A (0 0 1)-oriented surface of RuAsSe in P2$_{1}$/c (slab thickness = 8.5 Å) was studied in r²SCAN, where its average nearest-neighbor distance ⟨d$_{NN}$⟩ equals 2.367 Å, its extent of the slab's atomic coordinates along the surface normal equals 6.590 Å and its smallest interatomic separation equals 2.308 Å. A neutral Rh antisite on the Pd site (next to 10 Pd and 2 Rh) in RhPd$_{8}$ in I4/mmm (supercell of 27 atoms) was studied in HSEsol, where its DOS within ~0.4 eV of E$_{F}$ equals 1.288 states/eV per atom. Within SevenNet-l3i5 (machine-learned potential), a neutral O vacancy defect (site 3 of 4) in Cu$_{2}$As$_{2}$O$_{7}$ in C2/c (pure-element reservoirs, 44-atom supercell) (remark: not the ground state) is found to have an E$_{f}$ of 1.25 eV. Sn2Cd6TeSSe6 in Amm2 was studied in HSE, where its theoretical E$_{g}$ equals 0.00 eV. A (110)-oriented slab of W$_{2}$IrRh (~8 Å thick) was studied in GGA-PBEsol, where its a-axis lattice constant equals 3.872 Å, its b-axis length equals 7.785 Å, its average nearest-neighbor distance ⟨d$_{NN}$⟩ equals 2.637 Å and its thickness d from the bottommost to the topmost atom equals 5.683 Å. A (1 0 0)-oriented surface of Ta$_{2}$WMo$_{6}$ in C2/m (slab thickness = 12.2 Å) was studied in HSE, where its theoretical E$_{g}$ equals 0.00 eV. Within r²SCAN, a Cu-for-Rh substitution in VRh$_{2}$Ga in P4/mmm (1-in-16 replacement) is found to have a DOS within ~0.4 eV of E$_{F}$ of 0.614 states/eV per atom. A neutral Y vacancy defect in CaYAgAl in F$\bar{4}$3m (supercell of 32 atoms) was studied in LDA, where its DOS within ~0.4 eV of E$_{F}$ equals 0.660 states/eV per atom. CoSi in R$\bar{3}$m was studied in r²SCAN, where its a-axis lattice constant equals 3.906 Å, its c equals 4.782 Å, its density equals 6.860 g/cc, its average nearest-neighbor distance ⟨d$_{NN}$⟩ equals 2.391 Å and its mean nearest-neighbour (NN) distance of silicon for a coordination number of 8 equals 2.392 Å. As measured, CoSi (P213) has a density of 6.56 g/cm³ (300 K). The (001) surface of IrAg2Zn8 in Immm (17.0 Å film) was studied in r²SCAN, where its average nearest-neighbor distance ⟨d$_{NN}$⟩ equals 2.572 Å, its extent of the slab's atomic coordinates along the surface normal equals 16.04 Å and its smallest interatomic separation equals 2.538 Å. A (1 1 0)-oriented surface of RhPtGe in F$\bar{4}$3m (slab thickness = 6.1 Å) was studied in LDA (remark: doubtful: it includes the strain energy of another functional's geometry), where its γ$_{surf}$ equals 1.95 J m-2. Within PET-MAD-S 1.6 (machine-learned potential), B$_{5}$P$_{2}$AsSb$_{2}$ in C2 is found to have an average volume per atom of 14.3 Å3/atom. Within TM, a neutral Sc vacancy defect in Sc$_{2}$HfIr$_{9}$ in P4/mmm (pure-element reservoirs, 24-atom supercell) (remark: doubtful: it includes the strain energy of another functional's geometry) is found to have an E$_{f}$ of 5.34 eV. Within HSEsol, a (11$\bar{2}$0)-oriented surface of V$_{2}$AlN in P6$_{3}$/mmc (slab thickness = 7.1 Å) (remark: doubtful: it includes the strain energy of another functional's geometry) is found to have a γ$_{surf}$ of 2.59 J m-2. Within GGA-PBEsol, a (110)-oriented slab of Y$_{2}$ZnIn (about 8 Å thick, with gallium in place of the outermost indium) is found to have a workfunction of 3.62 eV. Within GGA-PBEsol, MgHg$_{2}$Te$_{3}$ in Cc is found to have a B$_{0}$ of 40 GPa. Within r²SCAN+SOC, MoAl$_{12}$ in Im$\bar{3}$ is found to have a DOS within ~0.4 eV of E$_{F}$ of 0.315 states/eV per atom. A W-for-vanadium substitution in HfVGa in I4/mmm (1-in-10 replacement) was studied in PET-OMat-S (machine-learned potential), where its substitution energy equals 0.07 eV. Zn$_{2}$GeSi$_{2}$O$_{8}$ in C2/m was studied in GGA-PBEsol, where its formation energy equals -2.08 eV/atom. A Pb-for-Mg substitution in MgYAu$_{2}$ in P6$_{3}$/mmc (1-in-8 replacement) was studied in MACE-MPA-0 (machine-learned potential), where its substitution energy equals 0.68 eV. Within PBEsol+DMFT, a (1 0 0)-oriented surface of FePt$_{4}$ in I4/m (slab thickness = 12.2 Å) is found to have a largest paramagnetic-state d-shell local moment at long times of 3.020 μ_B and a highest instantaneous on-site magnetic moment of the d electrons of 3.138 μ_B. A S-for-Se substitution (site 2 of 2) in ordered PbSe$_{0.5}$Te$_{0.5}$ in P2/m (1-in-6 replacement) was studied in HSE (remark: doubtful: the cells may differ in a second way, such as a distortion that only some of them made, so their differences needn't come from the stated change), where its theoretical largest energy gap near the Fermi level equals 0.959 eV. Measurements on undoped PbSe0.5Te0.5 (alloy, Fm-3m) find a band gap of 0.3 eV (300 K, optical gap). SrVO$_{2}$H in P4/mmm was studied in r²SCAN, where its a-axis lattice constant equals 3.946 Å and its c equals 3.651 Å. Measurements on SrVO2H (P4/mmm) find a = 3.933, c = 3.667 Å (powder). Within MS2, a (11$\bar{2}$0)-oriented surface of MgPbSSe in P$\bar{6}$m2 (slab thickness = 9.9 Å) is found to have an ionization energy of 5.24 eV. A neutral Ga antisite on the Te site in a sheet of ordered GaTe$_{0.5}$Se$_{0.5}$ (supercell of 32 atoms) was studied in LDA (remark: doubtful), where its total spin magnetic moment of the cell equals 0.000 μ_B and its maximum local spin moment equals 0.000 μ_B. Within optB88-vdW, Pd7Au3 in C2/m is found to have a DOS within ~0.2 eV of E$_{F}$ of 1.241 states/eV per atom. Within r²SCAN, La$_{3}$Ir$_{2}$PtSn$_{3}$ in P$\bar{6}$2m is found to have an a-axis lattice constant of 7.573 Å, a c of 4.218 Å, a density of 10.72 g/cc, an average nearest-neighbor distance ⟨d$_{NN}$⟩ of 2.938 Å and a smallest interatomic separation of 2.842 Å. In$_{2}$Ga$_{2}$SnO$_{8}$ in P$\bar{1}$ was studied in HSE (remark: doubtful: it relaxed to a cell whose proportions differ from the given one's by over 8%), where its theoretical largest energy gap near the Fermi level equals 3.052 eV and its theoretical highest occupied to lowest unoccupied eigenvalue gap equals 3.052 eV. A (1 0 0)-oriented surface of Pd$_{7}$GaAs$_{2}$ in I4/mmm (slab thickness = 3.9 Å) was studied in r²SCAN, where its γ$_{surf}$ equals 1.16 J m-2. Y$_{2}$FeIrGa$_{4}$ in Amm2 was studied in GGA-PBEsol (remark: not the ground state; without LO-TO splitting), where its highest Γ-point phonon frequency equals 239 cm^-1. Within HSE, Ba4C4BrCl in C2 (remark: doubtful: it includes the strain energy of another functional's geometry) is found to have a formation energy of -0.83 eV/atom. Within r²SCAN+D3(BJ), a (0 0 1)-oriented surface of Mg$_{8}$Bi in I4/mmm (slab thickness = 8.9 Å) is found to have a γ$_{surf}$ of 0.83 J m-2.